crystal; space group; method; shear modulus [GPa]; Young's modulus [GPa]; Poisson ratio; density [g/cm³]; hydrostatic bulk modulus [GPa]; universal anisotropy index; experiment
hexagonal intermetallic VPd3Pt3; P63/m; r2SCAN meta-GGA; 70.5; 192; 0.36; 15.4; 232; 0.27; -
orthorhombic intermetallic La3Ru; Pnma; r2SCAN meta-GGA; 13.1; 35.1; 0.34; 6.90; 37.5; 0.21; -
trigonal lanthanum gold tin antimonide (La2Au4SnSb); P-3m1; r2SCAN meta-GGA; 22.8; 62.7; 0.38; 11.2; 84.3; 0.77; -
AuCu3-type UIn3; -; r2SCAN meta-GGA; 43.8; 108; 0.24; 9.74; 69.3; 0.09; -
tetragonal platinum telluride (Pt8Te); I4/mmm; r2SCAN meta-GGA; 46.1; 130; 0.41; 19.5; 236; 0.67; -
orthorhombic In2Ga3As3S3; Pmm2; r2SCAN+rVV10; 22.7; 58.4; 0.29; 4.69; 45.3; 2.2; -
orthorhombic intermetallic Y3Mg4Pd4; Immm; r2SCAN meta-GGA; 19.4; 53.6; 0.38; 5.65; 74.5; 1.5; -
monoclinic intermetallic La2PtSn3; Cm; r2SCAN meta-GGA; 28.1; 74.8; 0.33; 8.62; 72.9; 1.0; -
tetragonal lanthanum zinc silicide (La2Zn5Si3); P4mm; r2SCAN meta-GGA; 54.8; 136; 0.24; 6.14; 86.9; 0.32; -
tetragonal strontium lanthanum rhodium nitride (SrLaRh2N2); P-4m2; r2SCAN meta-GGA; 48.5; 128; 0.32; 6.99; 111; 2.3; -
Ca3Cu2Ge4; C2/m; r2SCAN meta-GGA; 41.3; 102; 0.24; 4.91; 65.1; 0.43; -
Tl6SI4; P4/mnc; r2SCAN+rVV10; 10.6; 26.0; 0.22; 7.31; 15.7; 0.08; -
trigonal magnesium phosphide (Mg3P2); P-3m1; r2SCAN meta-GGA; 30.3; 78.8; 0.30; 2.30; 65.1; 2.3; Mg3P2 (Ia-3): density = 2.055 g/cm³
cubic intermetallic RuRhGa2; Fm-3m; r2SCAN meta-GGA; 107; 277; 0.29; 10.6; 222; 0.00; -
hexagonal Na3P; P63/mmc; r2SCAN meta-GGA; 17.0; 42.2; 0.24; 1.80; 27.3; 0.56; density = 1.75 g/cm³ (X-ray density), bulk modulus = 26.5 GPa (hexagonal Na3As-type, powder, 300 K, XRD pressure-volume data)
monoclinic BiCoO(PO4); P21/c; r2SCAN+U; 44.7; 115; 0.29; 6.13; 88.2; 0.38; -